Computed values

At the SCAN level, ZnCr₂Se₄ (space group Fd3̄m) shows a volume per atom of 21 Å3/atom.

According to B3LYP, rock salt europium monoselenide has a TO phonon wavenumber at the Brillouin zone centre of 110 1/cm. As measured, it has a zone-centre TO phonon of 127.8 cm⁻¹ (cubic, 300 K, IR measurement).

According to vdW-DF3-opt2, C15 HfCo₂ has a net spin moment of 0.2 μB per atom.

According to vdW-DF-cx, rock salt europium sulphide has a μ_spin(Eu) of 6.67 Bohr magnetons.

According to PBE0, alpha-vanadium hemicarbide has a lattice parameter a of 4.440 angstrom, a unit cell dimension b of 5.764 angstrom and a c-axis lattice parameter of 4.931 angstrom. In the lab, V2C (Pbcn) shows a = 4.567, b = 5.744, c = 5.026 Å (diffraction, on the paper's own axes).

According to CAM-B3LYP, K₂Mn(SO₄)₂·2H₂O (space group P1̄) (at the r2SCAN+U geometry) has a calculated Eg of 9.0 eV.

At the RPBE level, tetragonal dimolybdenum nitride shows a net spin moment of 0.0 μB per atom.

According to PBE0, Cs3Cu2I5 (space group Pnma) has a formation energy per atom of -1.2 eV atom⁻¹.

At the revPBE+D3 level, half-Heusler ZrCoSb (space group F4̄3m) shows a formation energy per atom of -0.8 eV atom⁻¹.

At the DFT (PBEsol) level, NaI (space group Fm-3m) (remark: without LO-TO splitting) shows a highest phonon wavenumber at q = 0 (without LO–TO splitting) of 118 1/cm. When NaI (Fm-3m) is measured, the highest zone-centre phonon is 115 cm⁻¹ (film, far-infrared transmission).

At the revPBE+D3 level, hexagonal Pd₂Ge (space group P6̄2m) shows a lattice parameter a of 6.771 angstrom and a c-axis lattice parameter of 3.289 angstrom. As measured, it has a = 6.67 Å (C22).

According to vdW-DF-cx, CuSe3Br (space group Pmna) has an elastic tensor component C33 of 67.5 GPa, an elastic tensor component C44 of 16.3 GPa and an elastic tensor component C66 of 12.8 GPa.

According to rVV10, 1T-titanium(IV) telluride (space group P3̄m1) has a formation energy per atom of -0.6 eV atom⁻¹. When it is measured, the formation enthalpy is -50.9 kcal/mol.

At the revPBE level, Heusler Ni₂TiGa (space group Fm3̄m) shows a lattice parameter a of 5.932 angstrom. Experiment gives it a = 5.88 Å (diffraction).

At the SCAN level, Cr₂(SO₄)₃ (chromic sulphate) (space group R3̄) shows a formation energy per atom of -1.8 eV atom⁻¹. When it is measured, the formation enthalpy is -695.7 kcal/mol (298 K).

According to r²SCAN+D4, tetragonal BiOCl (space group P4/nmm) has a calculated Eg of 3.0 eV. Experiment gives BiOCl (P4/nmm) a band gap of 3.4 eV (matlockite (PbFCl type), approximate).